We ran rev-vdW-DF2 on TlInGeCl3I3 (R3m, No. 160) (-3% (0001) biaxial strain, out-of-plane dimension fixed) and found that its mean distance to the closest neighbouring atom is 2.725 Å, its shortest Ge–neighbor distance in the first coordination shell is 2.333 Å and its longest Ge–neighbour distance in the first coordination sphere is 2.333 Å.
When NaHSn2O5 (Cm, No. 8) (in the NaHZr2O5 lattice) is calculated with GGA-PBE, the mean distance to the closest neighbouring atom is 1.826 Å and the mean first-shell distance ⟨R⟩ for the Sn site is 2.110 Å.
When a nanosheet of VWSe4 (biaxially strained in plane by +4%) is calculated with GGA-PBEsol, the mean distance to the closest neighbouring atom is 2.512 Å, the geometric thickness (center to center of the outermost atoms) is 3.177 Å, the shortest Se–neighbor distance in the first coordination shell is 2.495 Å and the longest Se–neighbour distance in the first coordination sphere is 2.544 Å.
We ran GGA-PBEsol on a sheet of NbS2 and found that its mean distance to the closest neighbouring atom is 2.460 Å, its geometric thickness (center to center of the outermost atoms) is 3.113 Å, its cell parameter a is 3.300 Å and its Nb-site bond length averaged over the 6 nearest neighbours is 2.460 Å.
When CuNi4FeS8 (F-43m) (on the lattice of CuCr4FeS8) is calculated with GGA-PBEsol, the mean distance to the closest neighbouring atom is 2.284 Å and the Ni-site bond length averaged over the 6 nearest neighbours is 2.324 Å.
When a nanosheet of ordered W0.5Mo0.5S2 (uniaxial strain of +3.2% parallel to the shortest primitive vector, no Poisson relaxation) is calculated with GGA-PBEsol, the mean distance to the closest neighbouring atom is 2.391 Å, the geometric thickness (center to center of the outermost atoms) is 3.089 Å, the shortest Mo–neighbor distance in the first coordination shell is 2.395 Å and the longest Mo–neighbour distance in the first coordination sphere is 2.412 Å.
We ran GGA-PBE on olivine LiMnPO4 (+2.4% (001) biaxial strain, out-of-plane dimension fixed) and found that its mean distance to the closest neighbouring atom is 1.735 Å, its shortest P–neighbor distance in the first coordination shell is 1.542 Å and its longest P–neighbour distance in the first coordination sphere is 1.577 Å.
When a nanosheet of PbSnGeSe4 is calculated with GGA-PBEsol, the mean distance to the closest neighbouring atom is 2.724 Å, the geometric thickness (center to center of the outermost atoms) is 10.46 Å, the cell parameter a is 3.935 Å and the mean first-shell distance ⟨R⟩ for the Se site is 2.772 Å.
We ran r²SCAN on Au2In6Sn (P-3m1) (+2.4% biaxial strain in the (0001) plane, other dimensions held) and found that its mean distance to the closest neighbouring atom is 2.908 Å, its shortest Sn–neighbor distance in the first coordination shell is 3.055 Å and its longest Sn–neighbour distance in the first coordination sphere is 3.392 Å.
We ran GGA-PBEsol on Al2NP (R3m, No. 160) (+3% (0001) biaxial strain, out-of-plane dimension fixed) and found that its mean distance to the closest neighbouring atom is 2.056 Å, its shortest Al–neighbor distance in the first coordination shell is 1.913 Å and its longest Al–neighbour distance in the first coordination sphere is 2.114 Å.
We ran GGA-PBE on wurtzite MgO (shear strain of +1.8% between the [1-100] and [0001] directions) and found that its mean distance to the closest neighbouring atom is 1.988 Å, its shortest O–neighbor distance in the first coordination shell is 1.988 Å and its longest O–neighbour distance in the first coordination sphere is 2.005 Å.
We ran r²SCAN on Hf2TiNiSi4 (Pm, No. 6) (shear strain of +3.6% between the [100] and [010] directions) and found that its mean distance to the closest neighbouring atom is 2.420 Å, its shortest Ni–neighbor distance in the first coordination shell is 2.224 Å and its longest Ni–neighbour distance in the first coordination sphere is 2.283 Å.
When ReMoWO9 (P3m1, No. 156) is calculated with r²SCAN (remark: doubtful), the mean distance to the closest neighbouring atom is 1.875 Å.
Measurements on Zr2N2S (P63/mmc) find a = 3.611, c = 12.818 Å (diffraction). When Zr2N2S (P6_3/mmc, No. 194) is calculated with GGA-PBEsol (remark: doubtful), the mean distance to the closest neighbouring atom is 2.257 Å, the c-axis length is 12.72 Å and the Zr-site bond length averaged over the 4 nearest neighbours is 2.135 Å.
When TiNiSi2 (P4/mmm, No. 123) (+3% strain along [001], no Poisson relaxation) is calculated with GGA-PBEsol, the mean distance to the closest neighbouring atom is 2.607 Å, the shortest Ti–neighbor distance in the first coordination shell is 2.607 Å and the longest Ti–neighbour distance in the first coordination sphere is 2.668 Å.
When a sheet of ZrSnSe4 (+2% uniaxial strain in its plane, at right angles to a shortest lattice vector, other dimensions held) is calculated with GGA-PBEsol, the mean distance to the closest neighbouring atom is 2.686 Å, the geometric thickness (center to center of the outermost atoms) is 3.167 Å, the shortest Zr–neighbor distance in the first coordination shell is 2.676 Å and the longest Zr–neighbour distance in the first coordination sphere is 2.733 Å.
We ran GGA-PBE on Hf3CN2 (P-3m1) (+1.6% biaxial strain in the (0001) plane, other dimensions held) and found that its mean distance to the closest neighbouring atom is 2.298 Å, its shortest N–neighbor distance in the first coordination shell is 2.291 Å and its longest N–neighbour distance in the first coordination sphere is 2.363 Å.
When FeCo2Cu (P4/mmm, No. 123) (in the FeCo2Pd lattice) is calculated with GGA-PBEsol, the mean distance to the closest neighbouring atom is 2.559 Å and the Cu-site bond length averaged over the 12 nearest neighbours is 2.562 Å.
When a nanosheet of TaTe2 is calculated with GGA-PBEsol, the mean distance to the closest neighbouring atom is 2.779 Å, the geometric thickness (center to center of the outermost atoms) is 3.675 Å, the cell parameter a is 3.612 Å and the Ta-site bond length averaged over the 6 nearest neighbours is 2.779 Å.
We ran r²SCAN on ZrMoCN (P3m1, No. 156) (+3% strain along [0001], no Poisson relaxation) and found that its mean distance to the closest neighbouring atom is 2.252 Å, its shortest C–neighbor distance in the first coordination shell is 2.197 Å and its longest C–neighbour distance in the first coordination sphere is 2.408 Å.
We ran GGA-PBEsol on RbF (Fm-3m, No. 225) (in the CsF lattice) and found that its mean distance to the closest neighbouring atom is 2.990 Å and its Rb-site bond length averaged over the 6 nearest neighbours is 2.990 Å.
When HfSiO4 (I-4) (on the lattice of GeSiO4) is calculated with GGA-PBE, the mean distance to the closest neighbouring atom is 1.681 Å and the Hf-site bond length averaged over the 4 nearest neighbours is 1.945 Å.
We ran GGA-PBEsol on VNbO4 (Cmmm, No. 65) (+3% (010) biaxial strain, out-of-plane dimension fixed) and found that its mean distance to the closest neighbouring atom is 2.015 Å, its shortest V–neighbor distance in the first coordination shell is 2.010 Å and its longest V–neighbour distance in the first coordination sphere is 2.024 Å.
When TiHf2Si6 (C222, No. 21) (in the TiTa2Si6 lattice) is calculated with GGA-PBEsol, the mean distance to the closest neighbouring atom is 2.543 Å and the Hf-site bond length averaged over the 10 nearest neighbours is 2.687 Å.